Calculated properties

L12 SnNi₃ / r²SCAN / lattice constant a 3.688 Å / density 9.757 g/cm³ / mean distance to the nearest neighbour 2.608 Å; vs experimental value: a = 3.734 Å (single crystal, single-crystal X-ray diffraction)
GaN (space group P4₂/mnm, No. 136) / HSE06 / lattice constant a 5.469 Å / lattice constant c 3.182 Å / density 5.843 g/cm³ / mean distance to the nearest neighbour 1.917 Å / mean distance from Ga to its 4 nearest neighbours 1.948 Å; vs experimental value: GaN (P63mc): density 6.1 g/cm³ (298 K)
PdMoNb (space group P4/nmm, No. 129), under biaxial strain of +2% in the (001) plane / r²SCAN / lattice constant a 3.305 Å / lattice constant c 9.079 Å / density 9.890 g/cm³ / mean distance to the nearest neighbour 2.729 Å / shortest distance from Pd to its first shell of neighbours 2.708 Å / longest distance from Pd to its first shell of neighbours 3.305 Å
FeMn₂Ti₃ (space group P4/mmm, No. 123) / PBEsol / lattice constant a 2.933 Å / lattice constant c 8.811 Å / density 6.775 g/cm³ / mean distance to the nearest neighbour 2.540 Å / mean distance from Fe to its 8 nearest neighbours 2.539 Å
Al₄CdAs₄S (space group R3m, No. 160) / r²SCAN / lattice constant a 4.028 Å / lattice constant c 49.66 Å / density 3.941 g/cm³ / mean distance to the nearest neighbour 2.432 Å / shortest distance from Cd to its first shell of neighbours 2.576 Å / longest distance from Cd to its first shell of neighbours 2.584 Å
GaS (space group Pnnm, No. 58) / r²SCAN / lattice constant a 5.476 Å / lattice constant b 9.135 Å / lattice constant c 3.653 Å / density 3.700 g/cm³ / mean distance to the nearest neighbour 2.318 Å / shortest distance from S to its first shell of neighbours 2.318 Å; vs experimental value: GaS (hexagonal (lamellar), P63/mmc): density 3.86 g/cm³
Rb2PdF3Cl (space group Amm2) / HSE06 / lattice constant a 3.867 Å / lattice constant b 10.01 Å / lattice constant c 8.509 Å / density 3.727 g/cm³ / mean distance to the nearest neighbour 2.280 Å / shortest distance from Rb to its first shell of neighbours 2.898 Å
TiGeO₄ (space group I4̄m2, No. 119), under biaxial strain of +1.2% in the (001) plane / PBEsol / lattice constant a 3.746 Å / lattice constant c 9.558 Å / density 4.569 g/cm³ / mean distance to the nearest neighbour 1.905 Å / shortest distance from Ti to its first shell of neighbours 1.939 Å / longest distance from Ti to its first shell of neighbours 1.990 Å